Calculated properties

| formula | symmetry | case | functional | result | measured |
|---|---|---|---|---|---|
| cubic CMn3Sn | Pm-3m, #221 | - | optB86b-vdW | electronic density of states near the Fermi level (within about 0.2 eV) 0.775 states/eV per atom; DOS spin polarization near EF -39.06 %; maximum spin magnetic moment on a single atom 1.060 μ_B | ordered moment 2.5 μB (cubic antiperovskite, for Mn, 6 K, neutron powder diffraction) |
| WPBr | P-6m2 | - | LDA | electronic density of states near the Fermi level (within about 0.2 eV) 0.875 states/eV per atom | - |
| monoclinic CoGePtSi | Pm, #6 | - | PBE | electronic density of states near the Fermi level (within about 0.2 eV) 0.251 states/eV per atom | - |
| orthorhombic copper germanide | - | - | PBEsol | electronic density of states near the Fermi level (within about 0.2 eV) 0.274 states/eV per atom | - |
| monoclinic NiSi4TiZr2 | Pm, #6 | -3% uniaxial strain along [010], other dimensions held | r2SCAN | electronic density of states near the Fermi level (within about 0.2 eV) 0.445 states/eV per atom; E_strained − E_unstrained 11.99 meV per atom; σ (uniaxial, tension positive) -8.433 GPa | - |
| Sn3Ge2Pb | P3m1 | - | WC | electronic density of states near the Fermi level (within about 0.2 eV) 0.209 states/eV per atom | - |
| hexagonal AsMnRu | P-62m, #189 | at 6 GPa | PBE | electronic density of states near the Fermi level (within about 0.2 eV) 0.438 states/eV per atom; DOS spin polarization near EF -36.78 %; maximum spin magnetic moment on a single atom 3.947 μ_B | - |
| LaAu2Si2 | I4/mmm | - | PBE | electronic density of states near the Fermi level (within about 0.2 eV) 0.284 states/eV per atom | - |
| PdNi2 | I4/mmm | - | PBE | electronic density of states near the Fermi level (within about 0.2 eV) 1.550 states/eV per atom; mean Fermi speed 2.691 10⁵ m/s; DOS spin polarization near EF -76.57 %; maximum spin magnetic moment on a single atom 0.758 μ_B | - |
| TiNb2CN2 | P3m1 | on the lattice of HfNb2CN2 | PBEsol | electronic density of states near the Fermi level (within about 0.2 eV) 0.469 states/eV per atom | - |
| Zr2SC MAX phase | P63/mmc | - | PBEsol | electronic density of states near the Fermi level (within about 0.2 eV) 0.193 states/eV per atom | - |
| orthorhombic Ag2CuSn | Pmm2, #25 | - | r2SCAN | electronic density of states near the Fermi level (within about 0.2 eV) 0.244 states/eV per atom | - |
| trigonal CTaTi | P-3m1, #164 | - | r2SCAN | electronic density of states near the Fermi level (within about 0.2 eV) 0.763 states/eV per atom | - |
| Cu3FeSi4 | R3 | - | LDA | electronic density of states near the Fermi level (within about 0.2 eV) 0.452 states/eV per atom | - |
| orthorhombic Ge6NbTa2 | C222, #21 | - | PBE+SOC | electronic density of states near the Fermi level (within about 0.2 eV) 0.394 states/eV per atom | - |
| Sn3Ge2C | P3m1 | - | optB88-vdW | electronic density of states near the Fermi level (within about 0.2 eV) 0.299 states/eV per atom | - |